c-In₂O₃ / vdW-DF-cx / lattice constant a 10.179 Å; vs observed: a = 10.117 Å (cubic bixbyite, single crystal, flux-grown)
titanite-type CaSi₂O₅ / r²SCAN / isotropic shear modulus 76.4 GPa / elastic constant C12 91.4 GPa / elastic constant C13 95.5 GPa / elastic constant C33 380 GPa / elastic constant C44 28.3 GPa / elastic constant C66 97.5 GPa
triclinic LiSrAl₃N₄ (space group P-1) / PBE+D3 / volume 11.4 Å³ per atom
akermanite Ca₂MgSi₂O₇ / HSEsol / formation energy -3.15 eV per atom; vs observed: formation enthalpy = -926.2 kcal/mol (akermanite, 298 K)
cubic Cd₄As₂I₃ (space group Pa-3) / optB88-vdW / formation energy -0.37 eV per atom
L12 LiAl₃ / r2SCAN+rVV10 / formation energy -0.08 eV per atom
monoclinic GeP / r2SCAN0 / calculated band gap 2.43 eV; vs observed: band gap = 0.9 eV
PrNi5 (space group P6/mmm) / PBE+D3 / lattice constant a 4.929 Å / lattice constant c 3.930 Å; vs observed: a = 4.957, c = 3.976 Å (CaCu5 type)
FeSi2 (space group Cmce) / OFR2 / formation energy -0.40 eV per atom; vs observed: formation enthalpy = -19.4 kcal/mol (β-lebeauite, 298 K)
tetragonal scheelite BiVO₄ / HSEsol / lattice constant a 5.071 Å / lattice constant c 11.500 Å; vs observed: a = 5.147, c = 11.722 Å (tetragonal scheelite type)
trigonal Bi₄GeTe₇ (space group P-3m1) / revPBE+D3 / volume 31.5 Å³ per atom
Nb4AlC3 (space group P63/mmc) / HSE / bulk modulus 237 GPa
monoclinic Li₃NiCoMnO₆ (space group C2) / HSE / calculated band gap 3.45 eV
orthorhombic KV₂O₄(IO₃)₃ (space group Ima2) / rev-vdW-DF2 / lattice constant a 13.845 Å / lattice constant b 10.227 Å / lattice constant c 7.923 Å; vs observed: a = 14.136, b = 10.201, c = 8.064 Å (293 K, diffraction, on the paper's own axes)
KBH4 (space group P42/nmc) / r²SCAN / cohesive energy 3.19 eV per atom
AuSe (space group C2/m) / OFR2 / formation energy -0.09 eV per atom; vs observed: formation enthalpy = -8.361 kJ/mol (powder, 298.15 K, EMF of solid-state galvanic cells)